{"formula": "Mn3Rh", "sg": "Pm-3m", "case": "+2.25% biaxial strain in the (001) plane", "xc": "AM05", "remark": "doubtful: the cells may be in different spin or electronic states, so their differences needn't come from the stated change; without LO-TO splitting", "highest optical phonon frequency at Γ [cm⁻¹]": 218}
{"formula": "Sc2GaN3", "sg": "P21/m", "case": "lattice parameters set to Sc2InN3 values", "xc": "M06-2X", "calculated band gap E_g [eV]": 4.74}
{"formula": "In2GaAsSb2", "sg": "P3m1", "case": "under biaxial strain of -1.5% in the (0001) plane", "xc": "PBEsol", "strain-induced change in total energy [meV per atom]": 4.405, "avg. in-plane stress (+ = tension) [GPa]": -1.597}
{"formula": "LaZn2AlGe", "sg": "Imm2", "xc": "r²SCAN", "electrical resistivity at 300 K [μΩ cm]": 45.0}
{"formula": "ordered Ba0.75Sr0.25O2", "sg": "Imm2", "xc": "PBEsol", "shear sound speed (polycrystalline) [km/s]": 1.802, "elastic Debye temperature θ_D [K]": 224.7}
{"formula": "NbAu3", "sg": "P63/mmc", "case": "on the lattice of NbPd3", "xc": "HSE06", "average DOS within approximately ±0.2 eV of the Fermi level [states/eV per atom]": 0.716}
{"formula": "Y2IrSi", "sg": "Amm2", "xc": "PBEsol", "average DOS within approximately ±0.2 eV of the Fermi level [states/eV per atom]": 0.682, "Fermi-surface average of v_F [10⁵ m/s]": 3.115, "shear modulus (VRH average) [GPa]": 33.23, "isotropic Young's modulus in the Voigt–Reuss–Hill (VRH) scheme [GPa]": 89.92, "ν (Hill average)": 0.353, "isotropic aggregate V_P [km/s]": 4.339}
{"formula": "Mo5Nb3", "sg": "P4/mmm", "xc": "PET-OMAD-S (machine-learned potential)", "volume per atom [Å³ per atom]": 16.1}
{"formula": "Cd6S2Se3Te", "sg": "P3m1", "xc": "r²SCAN", "frequency of the lowest Γ-point optical mode (negative values denote imaginary frequencies) [cm⁻¹]": 20.02, "average lattice thermal conductivity at 300 K [W/m·K]": 4.400, "κ_L perpendicular to c at 300 K [W/m·K]": 4.833, "orientation-averaged phonon thermal conductivity at 300 K for isotopically pure material [W/m·K]": 4.474}
{"formula": "PbHfO3", "sg": "R3c", "measured": "PbHfO3 (Pbam): volume 13.97 Å³/atom (diffraction)", "xc": "SevenNet-0 (machine-learned potential)", "volume per atom [Å³ per atom]": 14.4}
{"formula": "orthorhombic MgGeN2", "sg": "Pna21", "measured": "density 4.41 g/cm³ (X-ray density, X-ray powder diffraction), a = 5.502, b = 6.625, c = 5.184 Å (293 K, powder XRD, on the paper's own axes)", "xc": "r²SCAN", "crystallographic density D_x [g/cm3]": 4.419, "average nearest-neighbor distance ⟨d_NN⟩ [angstrom]": 1.910, "length of lattice vector a [angstrom]": 5.497, "b [angstrom]": 6.606, "lattice constant c [angstrom]": 5.171, "average nearest-neighbor distance around Ge (CN = 4) [angstrom]": 1.865}
{"formula": "KRhTe2", "sg": "P-3m1", "xc": "optB86b-vdW", "calculated E_g (direct) [eV]": 0.837}
{"formula": "TiSnPtSe6", "sg": "P312", "case": "at 3 GPa", "xc": "optB86b-vdW", "volume per atom [Å³ per atom]": 22.0}
{"formula": "fcc Ca", "sg": "Fm-3m", "case": "+3% uniaxial strain along [111]", "xc": "MACE-MPA-0 (machine-learned potential)", "strain-induced change in total energy [meV per atom]": 4.252, "σ (uniaxial, tension positive) [GPa]": 1.051}
{"formula": "CrB-type YSi", "sg": "Cmcm", "case": "+1.6% uniaxial strain along [100]", "xc": "HSE06", "average DOS within approximately ±0.2 eV of the Fermi level [states/eV per atom]": 0.420, "Fermi-surface average of v_F [10⁵ m/s]": 5.460, "strain-induced change in total energy [meV per atom]": 2.324, "σ (uniaxial, tension positive) [GPa]": 2.196}
{"formula": "ZrAgGa", "sg": "I4mm", "xc": "MACE-MPA-0 (machine-learned potential)", "ΔH_f [eV per atom]": -0.25}
{"formula": "HfZrPtS6", "sg": "P3m1", "case": "+2.25% biaxial strain in the (0001) plane", "xc": "rVV10", "strain-induced change in total energy [meV per atom]": 11.27, "avg. in-plane stress (+ = tension) [GPa]": 3.596}
{"formula": "ZrW2C", "sg": "P63/mmc", "xc": "r2SCAN+SOC", "average DOS within approximately ±0.2 eV of the Fermi level [states/eV per atom]": 0.663}
{"formula": "ZnRhF6", "sg": "R-3", "xc": "WC", "average DOS within approximately ±0.2 eV of the Fermi level [states/eV per atom]": 0.818, "degree of spin polarisation around E_F [%]": -92.27, "maximum site-projected spin moment [μ_B]": 0.591}
{"formula": "NaMgBN2", "sg": "I-4m2", "case": "under uniaxial strain of -2.25% in the [001] direction, other dimensions fixed", "xc": "HSE06", "calculated band gap E_g [eV]": 3.03}
{"formula": "RuPt", "sg": "P4/mmm", "case": "lattice parameters set to CoPt values", "xc": "r²SCAN", "average DOS within approximately ±0.2 eV of the Fermi level [states/eV per atom]": 1.180, "Fermi-surface average of v_F [10⁵ m/s]": 5.670}
{"formula": "NbCoGe", "sg": "P63mc", "xc": "SevenNet-l3i5 (machine-learned potential)", "volume per atom [Å³ per atom]": 14.6}
{"formula": "KYS2", "sg": "R3m", "measured": "KYS2 (R-3m): band gap 4.01 eV (doped, band edge in photoluminescence excitation)", "xc": "r2SCANh", "calculated band gap E_g [eV]": 3.50}
{"formula": "Ba3HfZr2O9", "sg": "P-3m1", "xc": "PBEsol", "frequency of the lowest Γ-point optical mode (negative values denote imaginary frequencies) [cm⁻¹]": 83.29, "mean electronic dielectric constant ε_∞": 4.878, "zero-frequency electronic refractive index (directional average)": 2.209, "signed birefringence (n_ε − n_ω)": 0.000}
{"formula": "MgPbSn2Te4", "sg": "P2/m", "case": "under biaxial strain of +4.5% in the (001) plane", "xc": "PET-MAD-S 1.6 (machine-learned potential)", "volume per atom [Å³ per atom]": 33.2}
{"formula": "Sc3In2GaN6", "sg": "P3m1", "xc": "r²SCAN", "hole effective mass m_h* harmonically averaged over directions [m_e]": 0.696}
{"formula": "SrAuAs", "sg": "P63/mmc", "xc": "HISS", "volume per atom [Å³ per atom]": 24.5}
{"formula": "delta′-NbN", "sg": "P63/mmc", "case": "-0.8% uniaxial strain along [0001]", "xc": "SevenNet-l3i5 (machine-learned potential)", "remark": "without LO-TO splitting", "highest optical phonon frequency at Γ [cm⁻¹]": 620}
{"formula": "HfZrRh2As2", "sg": "P-4m2", "xc": "HSE06", "calculated band gap E_g [eV]": 1.54}
{"formula": "LiCuSc2S4", "sg": "I-42m", "xc": "SevenNet-0 (machine-learned potential)", "elastic stiffness constant C44 [GPa]": 18.90, "ν (Hill average)": 0.361, "isotropic aggregate V_P [km/s]": 5.098, "shear sound speed (polycrystalline) [km/s]": 2.378, "elastic Debye temperature θ_D [K]": 283.1}
{"formula": "Ca3YPt4Cd2", "sg": "C2", "xc": "HSE06", "volume per atom [Å³ per atom]": 22.3}
{"formula": "Sc2CuGa3", "sg": "Pmm2", "xc": "r²SCAN", "average DOS within approximately ±0.4 eV of the Fermi level [states/eV per atom]": 0.495}